| Formula | Space group | System | Theory | Remark | Result | expt. |
|---|---|---|---|---|---|---|
| molybdenum disulfide | - | sheet | LDA | - | mean nearest-neighbor separation 2.381 angstrom; vertical distance between the top and bottom atoms 3.111 angstrom; lattice parameter a 3.123 angstrom; ⟨dNN⟩ (Mo site, 6-fold coordination) 2.381 angstrom | - |
| HfZr3O8 | C2/c | - | PBEsol | - | mean atomic volume 11.0 Å3/atom | - |
| MoReS2Te2 | P-6m2 | - | LDA | - | mean atomic volume 19.7 Å3/atom | - |
| nickel hydride | P42/mmc | - | PBEsol | - | calculated band gap 0.00 eV | - |
| MoTaCSi | R3m | - | LDA | - | formation energy from the elements -0.27 eV atom⁻¹ | - |
| SbInSe2Te | - | sheet | HSE06 | doubtful | conduction band minimum below the vacuum level 3.90 eV | - |
| Hf2Zr3S10 | - | sheet, -1.2% biaxial strain in its plane | r2SCAN | - | calculated smallest direct gap 1.460 eV | - |
| Zr4Ni4GeSi3 | Pm | - | r2SCAN | - | electronic DOS in a window of about ±0.4 eV centered on the Fermi energy 0.422 states/eV per atom | - |
| AlCoLa2O6 | P4/mmm | under an applied pressure of 4 GPa | MACE-MPA-0 (machine-learned potential) | - | mean atomic volume 11.1 Å3/atom | - |
| beta-gallium nitride | - | - | PBE | - | εs 11.2 | static permittivity = 9.4 (zincblende, 300 K) |
| T′-Pr2CuO4 | I4/mmm | -1% biaxial strain in the (001) plane | PBE | - | net magnetization 0.51 μB/atom | - |
| ZnPbSe2 | P3m1 | - | PBEsol | - | formation energy from the elements -0.43 eV atom⁻¹ | - |
| Sr6CN2Te | P4/mmm | at 2 GPa | HSE06@PBE | - | calculated smallest direct gap 0.765 eV | - |
| Ge2PbC3 | - | sheet, in-plane εxx = εyy = +4.8% | r2SCAN | - | electronic DOS in a window of about ±0.2 eV centered on the Fermi energy 0.143 states/eV per atom | - |
| Ag2Ir3Ru5 | Cmmm | - | PET-OMat-S (machine-learned potential) | without LO-TO splitting | ω_max(Γ) 216 1/cm | - |
| rock-salt lanthanum monoxide | - | - | AM05 | - | mean atomic volume 16.5 Å3/atom | - |
| LuZnKH6 | P3m1 | - | PBEsol | - | conduction-band effective mass 0.39 m₀ | - |
| fluorite-type Sn2Pt | Fm-3m | - | PW91 | - | calculated band gap 0.00 eV | - |
| MnNaKF4 | Amm2 | - | PBEsol | - | lattice parameter a 5.874 angstrom; lattice parameter b 5.871 angstrom; c lattice constant 12.49 angstrom; density 2.976 g/cm3; mean nearest-neighbor separation 2.154 angstrom | - |
| HfGeSi2O8 | I-4m2 | - | MACE-MPA-0 (machine-learned potential) | - | mean atomic volume 10.3 Å3/atom | - |
| Ba2ZrHfO6 | P4/mmm | - | PBEsol | doubtful | harmonic mean of the directional hole effective masses 1.163 m₀ | - |
| ScZnAlC2 | P-4m2 | at 12 GPa | PBEsol | - | mean atomic volume 12.2 Å3/atom | - |
| CaGd3Si8 | R32 | - | PBE+U | - | lattice parameter a 8.935 angstrom; c lattice constant 10.91 angstrom | - |
| Ti2HfSr3O9 | P4/mmm | under an applied pressure of 5 GPa | r2SCAN | - | harmonic mean of the directional hole effective masses 1.238 m₀ | - |
| AlCoAg2 | P3m1 | under an applied pressure of 2.5 GPa | SCAN | - | net magnetization 0.33 μB/atom | - |
| Nb2PbS6 | - | sheet | HSE06 | doubtful: this k-mesh is coarse for a metal | workfunction 6.12 eV | - |
| InSbTe3 | R3m | -1% uniaxial strain along [11-20] | PBE+D3(BJ) | - | average transverse strain 0.345 % | - |
| Sn2KCsCl6 | P4/mmm | - | HSE06@PBE | - | calculated smallest direct gap 1.037 eV | - |
| Ba8Sb4OH2 | I4/mmm | - | PBEsol | - | lattice parameter a 5.175 angstrom; c lattice constant 37.49 angstrom; density 5.304 g/cm3; mean nearest-neighbor separation 2.915 angstrom | a = 5.153, c = 37.917 Å (X-ray diffraction) |
| NbTaS8 | P422 | +2.4% [100]/[001] shear strain | PET-MAD-S 1.6 (machine-learned potential) | - | ΔE vs. the undeformed cell 1.540 meV atom⁻¹; stress in shear 1.063 GPa | - |
| tantalum phosphide | I41md | +2.25% [100]/[001] shear strain | PBE | - | ΔE vs. the undeformed cell 2.653 meV atom⁻¹; stress in shear 2.426 GPa | - |
| Ga3N2As | P3m1 | - | r2SCAN | - | mean atomic volume 14.8 Å3/atom | - |